{"formula": "ordered In0.5Ga0.5AlO3", "sg": "R3", "xc": "PET-OMat-S (machine-learned potential)", "volume per atom [Å3/atom]": 10.1}
{"formula": "ordered MoSe0.5Te1.5", "sg": "P3m1", "case": "+0.75% biaxial strain in the (0001) plane", "xc": "PBE+D3(BJ)", "volume per atom [Å3/atom]": 23.2}
{"formula": "InBAl2N4", "sg": "Pmm2", "xc": "PBE", "volume per atom [Å3/atom]": 10.9}
{"formula": "MgCd3Zn2O6", "sg": "P3m1", "case": "P3m1 order with 12% unlike pairs", "xc": "MACE-MPA-0 (machine-learned potential)", "volume per atom [Å3/atom]": 14.6}
{"formula": "In3As2Sb", "sg": "P1", "case": "+1.5% biaxial strain in the (010) plane", "xc": "PET-OMat-S+D3(BJ) (machine-learned potential)", "volume per atom [Å3/atom]": 31.2}
{"formula": "TiFeCoPt", "sg": "P4mm", "case": "+2% uniaxial strain along [110]", "xc": "PET-OMat-S (machine-learned potential)", "volume per atom [Å3/atom]": 13.7}
{"formula": "Sb", "sg": "I41/amd", "xc": "PET-MAD-S 1.6 (machine-learned potential)", "volume per atom [Å3/atom]": 28.8, "lab value": "Sb (R-3m): volume = 29.96 Å³/atom (4 K, diffraction)"}
{"formula": "HfZrTiN3", "sg": "P3m1", "case": "-0.8% biaxial strain in the (0001) plane", "xc": "LDA", "volume per atom [Å3/atom]": 10.6}